First-principles data

Zn2SSe (P3m1), +2% biaxial strain in the (11-20) plane
functional: PET-OMat-S (machine-learned potential)
energy relative to the unstrained cell: 6.191 meV/atom
mean in-plane stress, positive in tension: 2.254 GPa

CsCl-type ruthenium monosilicide
functional: PET-OMAD-S (machine-learned potential)
shear modulus (Hill average): 113.6 GPa
Young's modulus (Hill average): 295.8 GPa
elastic constant C11: 455.3 GPa
elastic constant C12: 146.8 GPa
elastic constant C44: 92.35 GPa
Poisson's ratio (Hill average): 0.302

LaAlTa2O8 (#5)
functional: DFT-PBEsol
remark: doubtful: it includes the strain energy of another functional's geometry
energy of formation: -2.99 eV/atom

weberite-type Na2NiAlF7, +3.6% shear strain between [100] and [001]
functional: DFT-HSE06
net moment: 0.18 μB/atom
experimental value: unstrained Na2NiAlF7 (Imma): saturation moment per atom = 0.0136 μB (spontaneous moment, extrapolated to 0 K, magnetisation)

C (carbon) (#227), +3.6% biaxial strain in the (001) plane
functional: PET-MAD-S 1.6 (machine-learned potential)
volume: 6.0 Å³/atom
experimental value: unstrained C (Fd-3m): volume = 5.67 Å³/atom (293 K, diffraction)

BaMnZn2 (#123), spins alternating (001) planes
functional: DFT-PBE
net moment: 0.00 μB/atom

NiPd (#123), P4/mmm order with 22% unlike pairs
functional: DFT (LDA)
net moment: 0.42 μB/atom

β-tin Si (I41/amd), +4.5% uniaxial strain along [110], other dimensions held
functional: GFN1-xTB (tight binding)
density of states within about 0.2 eV of the Fermi level: 0.555 states/eV per atom
mean Fermi velocity: 8.033 10⁵ m/s
energy relative to the unstrained cell: 23.18 meV/atom
uniaxial stress, positive in tension: 9.360 GPa

MgZnTe2 (P-4m2), +1.6% biaxial strain in the (110) plane
functional: SCAN
hole mass (harmonic mean over directions): 0.307 m_e

BaTiO3 (Amm2), +1% biaxial strain in the (010) plane
functional: DFT-PBEsol
longest distance from O to its first shell of neighbours: 2.009 Å
strain normal to the (010) plane: -0.412 %

BaSnO3 (barium stannate) (#87), on the lattice of BaTiO3
functional: SCAN
hole mass (harmonic mean over directions): 2.986 m_e

RuRhPtNi (#47)
functional: DFT-PBEsol
net moment: 0.19 μB/atom

NiPt (R-3m)
functional: DFT-PBEsol
density of states within about 0.2 eV of the Fermi level: 1.482 states/eV per atom
mean Fermi velocity: 3.336 10⁵ m/s
spin polarisation near the Fermi level: -63.25 %
largest spin moment on one atom: 0.758 μB
Drude plasma energy (mean over directions): 7.021 eV
Drude plasma energy (in the basal plane): 7.454 eV
experimental value: Ni0.5Pt0.5 (alloy, Fm-3m): ordered moment = 0.28 μB (for Ni, magnetic diffuse neutron scattering)

hcp yttrium
functional: DFT-PBE
lowest optical phonon at the zone centre (negative if imaginary): 89.01 cm⁻¹

TaSiC2 (#156)
functional: DFT-PBE
volume: 12.5 Å³/atom

L12 Fe3Ga, spins ferromagnetic
functional: vdW-DF2
remark: doubtful: it includes the strain energy of another functional's geometry
energy of formation: 0.08 eV/atom

GeHfO4 (P-6m2)
functional: DFT-PBEsol
remark: doubtful
theoretical band gap: 4.33 eV

HfV4S5Se5 (#156)
functional: vdW-DF-cx
density of states within about 0.4 eV of the Fermi level: 0.613 states/eV per atom
spin polarisation near the Fermi level: 26.46 %
largest spin moment on one atom: 0.940 μB

Pt2NiAg2Cu7 (#25), +1% biaxial strain in the (001) plane
functional: RPBE
density of states within about 0.4 eV of the Fermi level: 0.449 states/eV per atom

PtSSe, sheet
functional: DFT-PBE
remark: doubtful
ionization energy: 6.34 eV

BaSrSb4O12 (#10), +0.75% uniaxial strain along [100]
functional: vdW-DF2
mean electron mass: 0.40 m_e

WAlN (#129)
functional: DFT-PBE
density: 9.947 g/cm³
mean distance to the nearest neighbour: 2.347 Å
lattice constant a: 2.832 Å
lattice constant c: 9.362 Å
mean distance from the W site to its 5 nearest neighbours: 2.162 Å

ScAlN2 (#123), +2% biaxial strain in the (110) plane, other dimensions held
functional: r2SCANh
theoretical smallest direct gap: 1.888 eV

Cd2Hg3ZnTe6 (#156), P3m1 order with 10% unlike pairs
functional: PBEsol+D3
remark: doubtful: it includes the strain energy of another functional's geometry
energy relative to the P3m1 order with 20% unlike pairs: 0.459 meV/atom

BaSrBiCl (#123)
functional: DFT-r2SCAN
elastic constant C44: 10.54 GPa
Poisson's ratio (Hill average): 0.246
longitudinal speed of sound in a polycrystal: 3.203 km/s
transverse speed of sound in a polycrystal: 1.858 km/s
elastic Debye temperature: 182.0 K

V2ZrSi2 (#139)
functional: MACE-MPA-0 (machine-learned potential)
remark: without LO-TO splitting
top optical phonon: 445 cm-1

Pb2GeSi (#160)
functional: revPBE
energy of formation: 0.35 eV/atom

ReAsF (P-6m2), at 1.5 GPa
functional: optB86b-vdW
volume: 14.6 Å³/atom

Al2PAs (#160)
functional: HSEsol
theoretical smallest direct gap: 2.872 eV

LiIr6P4 (#187), on the lattice of LiCo6P4
functional: DFT (LDA)
density of states within about 0.4 eV of the Fermi level: 0.259 states/eV per atom

rhombohedral GaLaO3 (R-3c), -1.2% biaxial strain in the (0001) plane
functional: DFT-PBE
lattice constant a: 5.528 Å
lattice constant c: 13.57 Å
density: 7.121 g/cm³
mean distance to the nearest neighbour: 2.071 Å
shortest distance from La to its first shell of neighbours: 2.400 Å
longest distance from La to its first shell of neighbours: 2.400 Å
experimental value: unstrained GaLaO3 (high-temperature, LaAlO3 type, R-3c): a = 5.579, c = 13.54 Å (high-temperature phase, hexagonal axes); unstrained GaLaO3 (perovskite, Pnma): density = 7.208 g/cm³ (from unit-cell volume)

L21 Ni2MnSn, -1.5% biaxial strain in the (111) plane
functional: DFT-PBEsol
net moment: 0.99 μB/atom
experimental value: unstrained Ni2MnSn (Fm-3m): saturation moment per atom = 1.012 μB (saturation magnetisation)